First-principles data

[PET-OMAD-S (machine-learned potential)] Ir2B3 (C2/m), -0.75% uniaxial strain along [001]: volume per atom = 9.8 Å3/atom
[DFT (PBE)] Pt4GeSi3 (Pm): volume per atom = 15.8 Å3/atom
[r2SCAN meta-GGA] orthorhombic TaGaLiP3 (Ama2): volume per atom = 16.4 Å3/atom
[GFN1-xTB (tight binding)] GaAlAs2 (P3m1), +2% biaxial strain in the (0001) plane: volume per atom = 23.5 Å3/atom
[WC] cubic AuO2 (Fd-3m): volume per atom = 15.8 Å3/atom
[PET-MAD-S 1.6+D3(BJ) (machine-learned potential)] orthorhombic NbTaN2 (Imm2): volume per atom = 10.7 Å3/atom
[DFT-LDA] trigonal MgPbSSe (P3m1): volume per atom = 29.9 Å3/atom
[DFT-LDA] cubic CO2 (Fm-3m): volume per atom = 7.0 Å3/atom [measured: CO2 (Pa-3): volume 14.82 Å³/atom (150 K, diffraction)]
[TPSS] Ti2PtPdSi4 (Pm), -3.6% biaxial strain in the (100) plane: volume per atom = 15.1 Å3/atom
[MACE-MPA-0 (machine-learned potential)] CuAl7 (C2/m), at 6 GPa: volume per atom = 14.8 Å3/atom
[DFT (PBEsol)] monoclinic SnSSe (Cc), -0.8% uniaxial strain along [010]: volume per atom = 28.8 Å3/atom
[PET-OMat-S (machine-learned potential)] tetragonal In2SbAs (P-4m2): volume per atom = 33.0 Å3/atom
[DFT (PBEsol)] tetragonal WTaO4 (P-421m): volume per atom = 11.4 Å3/atom
[r2SCAN meta-GGA] layered perovskite TiLaKO4, +1.6% biaxial strain in the (001) plane: volume per atom = 14.4 Å3/atom [measured: unstrained TiLaKO4 (P4/nmm): volume 14.20 Å³/atom (298 K, diffraction)]
[MACE-MPA-0 (machine-learned potential)] orthorhombic Mo3NbTi2 (Cmmm), +1.2% biaxial strain in the (001) plane: volume per atom = 16.5 Å3/atom
[PET-MAD-S 1.6 (machine-learned potential)] tetragonal perovskite TiPbO3: volume per atom = 13.1 Å3/atom [measured: volume 12.63 Å³/atom (diffraction)]